When Bi2Sc2HfSnO12 (space group Cmm2) is calculated with r2SCAN+rVV10, the net magnetic moment is 0.0 μB per atom.

When TaCo3 (space group P63/mmc) is calculated with DFT (r2SCAN), the formation energy is -0.1 eV per atom.

When BaIr4Sb12 (space group Im-3) is calculated with DFT (r2SCAN), the shear modulus is 47 GPa and the Young's modulus is 122 GPa.

When Cs2Pt (space group P63/mmc) is calculated with r2SCAN+rVV10, the formation energy is -0.1 eV per atom.

When Cd2SbBr2 (space group P21) is calculated with r2SCAN+D4, the density is 5.33 g/cm³ and the energy above competing phases is 10 meV/atom.

We ran DFT (r2SCAN) on the (212) surface of Pt2NiAl (space group P4/mmm) and found that its surface energy is 2.0 J/m².

When enargite-type Cu3PSe4 is calculated with hybrid DFT (HSE06), the computed band gap is 1.3 eV. In the lab, Cu3PSe4 (Pmn21) shows a band gap of 1.35 eV (optical band gap).

When Th2N (space group R-3m) is calculated with DFT (r2SCAN), the shear modulus is 37 GPa and the Young's modulus is 94 GPa.